crystal	space group	system	theory	remark	calculated band gap [eV]	measured
Zr₃O₃N₂	Cmcm	start: r²SCAN	GW (G₀W₀@r2SCAN)	-	4.35	-
SrSi₇N₁₀	Pc	-	r2SCAN+rVV10	-	4.50	-
Cd2Si2As3P	C2	-	DFT-HSE06	-	1.73	-
Bi₂₄V₂O₄₁	P222	-	DFT-HSE06	-	2.80	-
SrGe₃S₄	Pm	-	DD-RSH-CAM with spin-orbit coupling	-	1.20	-
Sc₂MoO₆	P4₂/mnm	-	r2SCAN+rVV10	-	2.14	-
SnGe2O6	Ibam	-	DFT-r2SCAN	-	3.38	-
Hf₈C₄N₃	C2/m	-	DFT-r2SCAN	-	0.00	-
Cu₃VO₄	I-42m	-	r2SCAN+rVV10	-	0.40	optical gap 1.17 eV (roughly, at an unstated temperature, by diffuse reflectance, on a powder)
HfZr₂Se₆	P-3m1	-	DD-r2SCANH with spin-orbit coupling	-	1.10	-
CaNi3	R-3m	-	DFT (LDA)	-	0.00	band gap 0 eV (a metal, no gap)
MgNbBr₆	P-31c	-	DFT-HSE06	-	1.32	-
CaCuVO₄	Cmcm	-	DFT-HSE06	-	2.46	-
CsCu5S3	Pmma	-	DFT-r2SCAN	-	0.57	band gap 1.41 eV (UV-vis diffuse reflectance)
ordered Hg₀.₇₅Zn₀.₂₅Te	I-42m	-	r2SCANh	-	0.46	-
Sc2CoCuSn2	P3m1	-	DFT-r2SCAN	-	0.00	-
Ba₂ZnTeO₆	Fm-3m	-	G0W0 with spin-orbit coupling	-	3.17	Ba2ZnTeO6 (12-layer polytype, R-3m): band gap 3.52 eV (powder, UV-visible absorption)
HgBiAs	P3m1	-	r2SCAN+rVV10	-	0.00	-
CaSi2O5	P-1	-	DFT-HSE06	-	7.03	-
Sr₂PO₃N	Pnma	-	DFT-HSE06	-	5.25	-
Ti₃Ga₂C₂	P-3m1	-	DFT-r2SCAN	-	0.00	-
La₂Sn₂O₇	P2₁/c	-	DFT-HSE06	-	3.64	La2Sn2O7 (cubic, Fd-3m): optical gap 3.93 eV (hydrothermal powder, 13 nm crystallites, from absorption edge, UV-vis diffuse reflectance)
YHf3N4	Pm-3m	-	r2SCAN+rVV10	-	0.00	-
Mg2In2Te5	C2	-	DFT-HSE06	-	2.02	-
TbGa₃(BO₃)₄	R32	-	DFT-HSE06	4f levels left out	6.74	-
Zn₁₆Hf₇VO₃₂	C2/m	-	r2SCANh	-	2.42	-
orthorhombic SrSnO₃	Pnma	-	DFT-HSE06	-	3.52	band gap 3.9 eV (powder, 295 K, UV-Vis-NIR reflectance)
AgZn₂GaSe₄	I-42m	-	HSE06+D3	-	1.96	-
BaZnOSe	Cmcm	-	DFT-HSE06	-	3.01	-
Sr7ZrSi6O21	R-3	-	DFT-HSE06	-	6.21	-
SrMg₂Sb₂	P-3m1	-	DFT-HSE06	-	1.51	-
ordered GeTe₀.₇₅S₀.₂₅	P2/c	-	DFT-HSE06	-	0.67	-